Simulation summary

* orthorhombic KCuS [Pnma], vacant sulfur site: r²SCAN+rVV10 with HSE06 band edges (remark: further charges may be stable) free-to-bound emission linewidth at room temperature (electron capture in charge state +1) 0.30 eV
* orthorhombic Gd₃NbO₇ [Cmcm]: r2SCAN theoretical bandgap energy 3.22 eV
* tetragonal Fe₂GeO₄ (iron(II) orthogermanate) [I4₁/a]: r²SCAN+U average volume per atom 10.7 Å^3/atom [expt.: Fe2GeO4 (Fd-3m): volume 10.63 Å³/atom (diffraction)]
* orthorhombic Na₄AuTl [Fmmm], (010)-oriented surface, top layer Na₂Tl₂, then 3 Na: r2SCAN work function 3.08 eV
* PdP2O6 [Pmna], (010) surface, ending in half a plane of Pd over 2 O, from the bulk band edges: r2SCAN IP 7.29 eV
* monoclinic LaAs₂P₃ [P2₁/m], vacant phosphorus site, site 2e at 0.28 0.25 0.93: r²SCAN with HSE06 band edges (0/-1) thermodynamic transition level above the valence band edge 0.02 eV, (0/-1) thermodynamic transition level below the conduction band edge 0.07 eV
* orthorhombic Zn₇P₁₀ [Fdd2], substitutional selenium impurity at the phosphorus site, site 16b at 0.08 0.25 0.21, in the growth that favours it most: r²SCAN with HSE06 band edges (remark: further charges may be stable) formation energy in the +1 charge state with the Fermi level at the valence band maximum -0.81 eV, formation energy in the 0 charge state with the Fermi level at the valence band maximum 1.28 eV
* orthorhombic Ni₃B (trinickel boride) [Pnma], isolated Al impurity: r2SCAN (remark: it replaces Ni) heat of solution ΔH_sol at the solubility limit 0.76 eV, volume difference relative to the pure host 2.6 Å³ per solute atom